{"formula": "AsKSSe", "sg": "Cm", "xc": "hybrid DFT (HSE06)", "computed least direct gap [eV]": 1.01}
{"formula": "MnO8Re2", "sg": "P-3m1", "xc": "r2SCAN+U", "computed least direct gap [eV]": 3.06}
{"formula": "CsTmCdTe3", "sg": "Cmcm", "xc": "hybrid DFT (HSE06)", "remark": "4f levels left out", "computed least direct gap [eV]": 2.31, "experimental value": "band gap = 2.01 eV (orthorhombic)"}
{"formula": "LiNZn", "sg": "I-4", "xc": "hybrid DFT (HSE06)", "computed least direct gap [eV]": 1.82, "experimental value": "LiNZn (F-43m): band gap = 1.91 eV (at an unstated temperature)"}
{"formula": "ErNbO4", "sg": "C2/c", "xc": "hybrid DFT (HSE06)", "remark": "4f levels left out", "computed least direct gap [eV]": 5.45}
{"formula": "Cs3O4Pa", "sg": "I-4m2", "xc": "hybrid DFT (HSE06)", "computed least direct gap [eV]": 2.87}
{"formula": "marcasite-type RuP2", "sg": "Pnnm", "xc": "hybrid DFT (HSE06)", "computed least direct gap [eV]": 1.79}
{"formula": "cubic F3Sc", "xc": "DFT (r2SCAN)", "computed least direct gap [eV]": 7.49}
{"formula": "RbSrBi", "sg": "P4/nmm", "xc": "hybrid DFT (HSE06)", "computed least direct gap [eV]": 1.33}
{"formula": "Ca2VO4", "sg": "Cmce", "xc": "r2SCAN+U+rVV10", "computed least direct gap [eV]": 0.21}
{"formula": "AuRbSe2", "sg": "P4/mbm", "xc": "HSEsol", "computed least direct gap [eV]": 2.16, "computed band gap with spin-orbit coupling [eV]": 1.81, "density [g/cm³]": 6.28, "energy above competing phases [meV/atom]": -34}
{"formula": "I2SeSr2", "sg": "Pnma", "xc": "hybrid DFT (HSE06)", "computed least direct gap [eV]": 3.13}
{"formula": "FeKO2", "sg": "I-42d", "xc": "hybrid DFT (HSE06)", "computed least direct gap [eV]": 4.74, "density [g/cm³]": 3.31}
{"formula": "vacancy-ordered double perovskite Br6Cs2Hf", "xc": "HSEsol", "computed least direct gap [eV]": 4.41, "computed band gap with spin-orbit coupling [eV]": 4.25, "density [g/cm³]": 4.77, "energy above competing phases [meV/atom]": -99}
{"formula": "NaSiH3", "sg": "P63mc", "xc": "DFT (r2SCAN)", "computed least direct gap [eV]": 3.18}
{"formula": "O4PbS", "sg": "I4_1/amd", "xc": "DFT (r2SCAN)", "computed least direct gap [eV]": 5.24}
{"formula": "Cl3Mn2", "sg": "F-43m", "xc": "DFT (r2SCAN)", "computed least direct gap [eV]": 1.83}
{"formula": "AgF2Tl", "sg": "P4/mmm", "xc": "hybrid DFT (HSE06)", "computed least direct gap [eV]": 3.29}
{"formula": "Be2CsF8NaTl2", "sg": "P3m1", "xc": "hybrid DFT (HSE06)", "computed least direct gap [eV]": 5.81, "density [g/cm³]": 4.74, "energy above competing phases [meV/atom]": 62}
{"formula": "O4Pb2Ti", "sg": "Imm2", "xc": "hybrid DFT (HSE06)", "computed least direct gap [eV]": 3.00}
{"formula": "LaNaPtSn", "sg": "F-43m", "xc": "DFT-PBE", "computed least direct gap [eV]": 0.44}
{"formula": "F19Mn4Rb8", "sg": "Pm-3m", "xc": "hybrid DFT (HSE06)", "computed least direct gap [eV]": 4.27, "density [g/cm³]": 3.53}
{"formula": "dolomite-type B2CrLuO6", "xc": "DFT-PBE", "computed least direct gap [eV]": 2.22}
{"formula": "GeIrO4", "sg": "P-421m", "xc": "r2SCANh", "computed least direct gap [eV]": 1.39, "density [g/cm³]": 9.18}
{"formula": "Mn3O6Ti", "sg": "R3", "xc": "DFT-PBE", "computed least direct gap [eV]": 0.77}
{"formula": "Mn2O4V", "sg": "Pna2_1", "xc": "r2SCAN+U", "computed least direct gap [eV]": 1.09}
{"formula": "CuFe2Ge2N5", "sg": "C2", "xc": "DFT (r2SCAN)", "computed least direct gap [eV]": 1.18}
{"formula": "As2Se2S", "sg": "Cc", "xc": "HSE06+D3", "computed least direct gap [eV]": 1.77, "density [g/cm³]": 4.74, "energy above competing phases [meV/atom]": 52}
{"formula": "demicheleite-(Cl) (BiClS)", "sg": "Pnma", "xc": "hybrid DFT (HSE06)", "computed least direct gap [eV]": 2.61, "experimental value": "band gap = 1.9 eV (powder)"}
{"formula": "ScSe2Tl", "sg": "P6_3/mmc", "xc": "hybrid DFT (HSE06)", "computed least direct gap [eV]": 2.06}
{"formula": "Br3CsSn", "sg": "P-1", "xc": "DFT (r2SCAN)", "computed least direct gap [eV]": 1.69}
{"formula": "BrOY", "sg": "P4/nmm", "xc": "hybrid DFT (HSE06)", "computed least direct gap [eV]": 5.70}